Task: estimate the HSEsol result for InAuZr (#216) (remark: without LO-TO splitting).
Answer: ω_max(Γ) 184 1/cm

Task: estimate the PBEsol result for Hg2Zn3CdS5Se (#8) (+2.4% biaxial strain in the (001) plane) (remark: without LO-TO splitting).
Answer: ω_max(Γ) 307 1/cm

Task: estimate the r2SCAN+D3(BJ) result for CdSrAsI (#166) (remark: without LO-TO splitting).
Answer: ω_max(Γ) 184 1/cm

Task: estimate the r2SCAN result for ordered NbGa0.5Al1.5 (#166) (at 3 GPa) (remark: without LO-TO splitting).
Answer: ω_max(Γ) 557 1/cm

Task: estimate the r2SCAN result for ordered AlP0.5Sb0.5 (#12) (remark: without LO-TO splitting).
Answer: ω_max(Γ) 316 1/cm

Q: What does r2SCAN give for Cs3H2F (#164) (remark: without LO-TO splitting)?
A: The ω_max(Γ) is 733 1/cm.

Task: estimate the r2SCAN result for Ga2MgTe4 (#111) (remark: without LO-TO splitting).
Answer: ω_max(Γ) 268 1/cm

Task: estimate the vdW-DF-cx result for BiSF (#156) (remark: without LO-TO splitting).
Answer: ω_max(Γ) 296 1/cm

Q: What does PBEsol give for CdAg2GeSe2Te2 (#5) (-0.5% uniaxial strain along [010]) (remark: without LO-TO splitting)?
A: The ω_max(Γ) is 248 1/cm.

Q: What does r2SCAN+D3(BJ)-ATM give for KNbO3 (Amm2) (+1.6% biaxial strain in the (010) plane, other dimensions held) (remark: without LO-TO splitting)?
A: The ω_max(Γ) is 608 1/cm.
As measured, unstrained KNbO3 (orthorhombic perovskite, Amm2) has a highest zone-centre phonon of 601 cm⁻¹ (ceramic, Raman).

Q: What does PET-MAD-S 1.6 (machine-learned potential) give for InGaP2 (R3m) (remark: without LO-TO splitting)?
A: The ω_max(Γ) is 371 1/cm.
Experimentally, InGaP2 (alloy, F-43m) has a highest zone-centre phonon of 372 cm⁻¹ (infrared transmission).

Q: What does PBEsol give for Lu2B (#166) (on the lattice of Gd2B) (remark: without LO-TO splitting)?
A: The ω_max(Γ) is 417 1/cm.

Task: estimate the r2SCAN+rVV10 result for Pt2Hf3SSe9 (#156) (-0.5% uniaxial strain along [1-100]) (remark: without LO-TO splitting).
Answer: ω_max(Γ) 307 1/cm

Task: estimate the r2SCAN result for AgSF6 (#225) (remark: without LO-TO splitting).
Answer: ω_max(Γ) 550 1/cm

Task: estimate the rVV10 result for ordered YInSe2.5S0.5 (#8) (-3% uniaxial strain along [001]) (remark: without LO-TO splitting).
Answer: ω_max(Γ) 269 1/cm

Task: estimate the MACE-MPA-0 (machine-learned potential) result for AlMn2Mo (#225) (-3% biaxial strain in the (001) plane) (remark: without LO-TO splitting).
Answer: ω_max(Γ) 366 1/cm

Q: What does r2SCAN+D3(BJ) give for phosphorus (P) (#10) (+1% uniaxial strain along [010], other dimensions held) (remark: without LO-TO splitting)?
A: The ω_max(Γ) is 472 1/cm.
In the lab, unstrained P (orthorhombic A17 black phosphorus, Cmce) shows a highest zone-centre phonon of 467 cm⁻¹ (Raman).

Task: estimate the LDA result for InHg2AgS4 (#121) (+2% uniaxial strain along [001]) (remark: without LO-TO splitting).
Answer: ω_max(Γ) 314 1/cm

Q: What does PET-OMat-S (machine-learned potential) give for Rb2TeBr4 (I4/mmm) (on the lattice of Rb2SeBr4) (remark: without LO-TO splitting)?
A: The ω_max(Γ) is 157 1/cm.

Q: What does MACE-MPA-0 (machine-learned potential) give for CuScY (#129) (remark: without LO-TO splitting)?
A: The ω_max(Γ) is 203 1/cm.

Q: What does HSE06 give for Hf3GeO8 (Pmmm) (remark: doubtful: two programs disagree under PBEsol; without LO-TO splitting)?
A: The ω_max(Γ) is 864 1/cm.

Task: estimate the HSE12s result for Ba3Ca2Bi2O2 (P-4m2) (on the lattice of Sr3Ca2Bi2O2) (remark: without LO-TO splitting).
Answer: ω_max(Γ) 400 1/cm

Q: What does LDA give for ZnPbP2 (I-42d) (+1% biaxial strain in the (001) plane) (remark: without LO-TO splitting)?
A: The ω_max(Γ) is 345 1/cm.

Q: What does SevenNet-l3i5 (machine-learned potential) give for CuRu4Nb3 (#139) (remark: without LO-TO splitting)?
A: The ω_max(Γ) is 213 1/cm.